DFT results

According to r2SCAN, Tb12CuAl4 in Im-3m has a V/N of 26.9 Å³ per atom.
At the HSE06 level, RuOs3B4 in P-6m2 shows a V/N of 10.1 Å³ per atom.
At the r2SCAN+rVV10 level, rhombohedral MoAs2Te2 in R3m shows a V/N of 25.6 Å³ per atom.
Measurements on SrZn5 (Pnma) find a volume of 19.59 Å³/atom (diffraction). At the r2SCAN level, SrZn5 in P6/mmm shows a V/N of 18.2 Å³ per atom.
According to r2SCANh, orthorhombic Sc4SrO6 in Cmcm has a V/N of 12.0 Å³ per atom.
At the r2SCAN level, tetragonal AlCu4Li2Si in P4/mmm shows a V/N of 12.0 Å³ per atom.
According to r2SCAN, Cs4Ge3Si in P-43n has a V/N of 40.5 Å³ per atom.
At the r2SCAN level, CaAg2Si2 in Pmma shows a V/N of 19.1 Å³ per atom.